Computed values

PET-MAD-S 1.6 (machine-learned potential) gives WO3 (tungstia) [P4/nmm] an elastic constant C44 of 53.32 GPa.
PET-OMat-S (machine-learned potential) predicts that Co2PtPd5 [P4/mmm] has an elastic constant C44 of 93.74 GPa, a Poisson's ratio (Hill average) of 0.314, a longitudinal speed of sound in a polycrystal of 4.498 km/s, a transverse speed of sound in a polycrystal of 2.341 km/s and an elastic Debye temperature of 320.4 K.
PET-OMat-S (machine-learned potential) predicts that TaCoAl2 [P4/mmm] has an elastic constant C44 of 103.7 GPa, a Poisson's ratio (Hill average) of 0.287, a longitudinal speed of sound in a polycrystal of 5.567 km/s, a transverse speed of sound in a polycrystal of 3.044 km/s and an elastic Debye temperature of 414.7 K.
PET-OMat-S (machine-learned potential) gives InGa2N3 [P3m1] an elastic constant C44 of 72.12 GPa, a Poisson's ratio (Hill average) of 0.258, a Vickers hardness (empirical estimate) of 12.58 GPa, a longitudinal speed of sound in a polycrystal of 6.402 km/s, a transverse speed of sound in a polycrystal of 3.659 km/s and an elastic Debye temperature of 512.5 K.
Measurements on Gd2O3 (C2/m) find a Debye temperature of 362 K (polycrystal, from elastic constants, sonic resonance). Measurements on Gd2O3 (cubic, Ia-3) find a Poisson's ratio of 0.276 (293 K). CHGNet 0.3.0 (machine-learned potential) predicts that A-gadolinium sesquioxide has an elastic constant C44 of 58.84 GPa, a Poisson's ratio (Hill average) of 0.369, a longitudinal speed of sound in a polycrystal of 4.993 km/s, a transverse speed of sound in a polycrystal of 2.273 km/s and an elastic Debye temperature of 312.8 K.
PET-OMAD-S (machine-learned potential) gives Al5B2P7 [R3m] an elastic constant C44 of 44.03 GPa, a Poisson's ratio (Hill average) of 0.280, a Vickers hardness (empirical estimate) of 7.379 GPa, a longitudinal speed of sound in a polycrystal of 8.026 km/s, a transverse speed of sound in a polycrystal of 4.439 km/s and an elastic Debye temperature of 563.4 K.
MACE-MPA-0 (machine-learned potential) gives Be2TaVGa2 [P-6m2] an elastic constant C44 of 141.7 GPa, a Poisson's ratio (Hill average) of 0.237, a longitudinal speed of sound in a polycrystal of 5.898 km/s, a transverse speed of sound in a polycrystal of 3.464 km/s and an elastic Debye temperature of 489.6 K.
PET-OMat-S+D3(BJ) (machine-learned potential) gives BiSbSe2 [P3m1] an elastic constant C44 of 24.79 GPa.
PET-OMAD-S (machine-learned potential) gives In6AlSb7 [I-4m2] an elastic constant C44 of 28.96 GPa, a Poisson's ratio (Hill average) of 0.293, a Vickers hardness (empirical estimate) of 3.252 GPa, a longitudinal speed of sound in a polycrystal of 3.657 km/s, a transverse speed of sound in a polycrystal of 1.977 km/s and an elastic Debye temperature of 203.2 K.
In the lab, LaS (Fm-3m) shows a Debye temperature of 276 K (calorimetric, low-temperature specific heat). PBEsol gives rock-salt LaS [Fm-3m] an elastic constant C44 of 22.85 GPa, a Poisson's ratio (Hill average) of 0.294, a longitudinal speed of sound in a polycrystal of 5.048 km/s, a transverse speed of sound in a polycrystal of 2.724 km/s and an elastic Debye temperature of 311.8 K.
As measured, SrFCl (P4/nmm) has a C44 of 28.7 GPa (ultrasonic and Brillouin scattering). PET-OMat-S (machine-learned potential) gives matlockite-type SrFCl [P4/nmm] an elastic constant C44 of 23.26 GPa, a Poisson's ratio (Hill average) of 0.290, a longitudinal speed of sound in a polycrystal of 4.503 km/s, a transverse speed of sound in a polycrystal of 2.450 km/s and an elastic Debye temperature of 297.5 K.
EAM (force field) predicts that PdFe [R-3m] has an elastic constant C44 of 46.02 GPa, a Poisson's ratio (Hill average) of 0.361, a longitudinal speed of sound in a polycrystal of 4.888 km/s, a transverse speed of sound in a polycrystal of 2.282 km/s and an elastic Debye temperature of 323.1 K.
LDA gives Pd2NCl [P-4m2] an elastic constant C44 of 3.41 GPa, a Poisson's ratio (Hill average) of 0.434, a longitudinal speed of sound in a polycrystal of 4.626 km/s, a transverse speed of sound in a polycrystal of 1.577 km/s and an elastic Debye temperature of 218.8 K.
PET-OMAD-S (machine-learned potential) gives TaP (tantalum monophosphide) [P-6m2] an elastic constant C44 of 191.0 GPa.
PET-OMat-S (machine-learned potential) predicts that Li2Al4PtNi [R-3m] has an elastic constant C44 of 54.83 GPa.
EAM (force field) predicts that NiPd [P-3m1] has an elastic constant C44 of 38.11 GPa, a Poisson's ratio (Hill average) of 0.355, a longitudinal speed of sound in a polycrystal of 4.531 km/s, a transverse speed of sound in a polycrystal of 2.150 km/s and an elastic Debye temperature of 304.7 K.
MACE-MPA-0 (machine-learned potential) predicts that Ca3Ru2O7 [I4/mmm] has an elastic constant C44 of 54.63 GPa.
PBE gives CaF2-type platinum dialuminide an elastic constant C44 of 43.94 GPa, a Poisson's ratio (Hill average) of 0.364, a longitudinal speed of sound in a polycrystal of 4.792 km/s, a transverse speed of sound in a polycrystal of 2.213 km/s and an elastic Debye temperature of 285.5 K.
MACE-MPA-0 (machine-learned potential) gives Y2TlGaO6 [R3] an elastic constant C44 of 44.99 GPa, a Poisson's ratio (Hill average) of 0.343, a longitudinal speed of sound in a polycrystal of 5.484 km/s, a transverse speed of sound in a polycrystal of 2.680 km/s and an elastic Debye temperature of 375.8 K.
MACE-MPA-0 (machine-learned potential) predicts that epsilon-Ti2N [P42/mnm] has an elastic constant C44 of 125.3 GPa, a Poisson's ratio (Hill average) of 0.267, a longitudinal speed of sound in a polycrystal of 8.516 km/s, a transverse speed of sound in a polycrystal of 4.805 km/s and an elastic Debye temperature of 689.2 K.
PET-OMat-S (machine-learned potential) predicts that Li2HfMoO6 [R3] has an elastic constant C44 of 76.49 GPa, a Poisson's ratio (Hill average) of 0.235, a longitudinal speed of sound in a polycrystal of 5.978 km/s, a transverse speed of sound in a polycrystal of 3.516 km/s and an elastic Debye temperature of 524.0 K.
r2SCAN gives In2NAs [P-4m2] (on the lattice of In2NP) an elastic constant C44 of 33.44 GPa, a Poisson's ratio (Hill average) of 0.377, a longitudinal speed of sound in a polycrystal of 4.749 km/s, a transverse speed of sound in a polycrystal of 2.113 km/s and an elastic Debye temperature of 260.3 K.
PBE gives HfSiC2 [P-4m2] an elastic constant C44 of 26.02 GPa, a Poisson's ratio (Hill average) of 0.380, a longitudinal speed of sound in a polycrystal of 5.575 km/s, a transverse speed of sound in a polycrystal of 2.452 km/s and an elastic Debye temperature of 348.4 K.
MACE-MPA-0 (machine-learned potential) gives CuPt-ordered InGaAs2 [R3m] an elastic constant C44 of 20.41 GPa, a Poisson's ratio (Hill average) of 0.312, a Vickers hardness (empirical estimate) of 3.459 GPa, a longitudinal speed of sound in a polycrystal of 4.023 km/s, a transverse speed of sound in a polycrystal of 2.104 km/s and an elastic Debye temperature of 234.1 K.